Simulation summary

With r2SCAN, we obtain for Sc₂SiS (Cmcm) an atomic volume of 18 A^3/atom. Calculations on NiCu7 (Fm-3m) with r2SCAN yield an atomic volume of 11 A^3/atom. Calculations on a random solid solution of NiMo₀.₇₅W₀.₂₅O₄ (P2/c) with r²SCAN+U yield an atomic volume of 11 A^3/atom. With r²SCAN+U, we obtain for tetragonal MoO₂ an atomic volume of 12 A^3/atom. As measured, MoO2 (P42/mnm) has a volume of 11.02 Å³/atom (diffraction). Calculations on Cs2GeSe3 (C2/m) with r²SCAN+rVV10 yield an atomic volume of 37 A^3/atom. Calculations on Cu₂IrO₅ (C2/c) with r2SCAN yield an atomic volume of 10 A^3/atom. With r²SCAN+rVV10, we obtain for a random solid solution of Mo₀.₆₁₉W₀.₃₈₁S₂ (P6₃/mmc) an atomic volume of 18 A^3/atom. Calculations on a random solid solution of Pt₀.₂₆₇Mg₀.₇₃₃S (Fm3̄m) with r2SCAN (remark: The cell didn't keep the structure that is given, since its atoms lie 0.33 Å (rms) from their sites, so its values are those of a distorted form) yield an atomic volume of 18 A^3/atom. With r²SCAN+rVV10, we obtain for Na2Pd(OH)6 (P-3) an atomic volume of 9 A^3/atom. With r2SCAN, we obtain for ilmenite LiNbO₃ an atomic volume of 11 A^3/atom. In the lab, it shows a volume of 11.26 Å³/atom (diffraction). Calculations on a random alloy of In0.625Rh0.375N (P63mc) with r2SCAN (remark: The cell didn't keep the structure that is given, since its atoms lie 0.29 Å (rms) from their sites, so its values are those of a distorted form) yield an atomic volume of 14 A^3/atom. Calculations on Cu₂CdSnTe₄ (I4̄2m) with r²SCAN+rVV10 yield an atomic volume of 30 A^3/atom.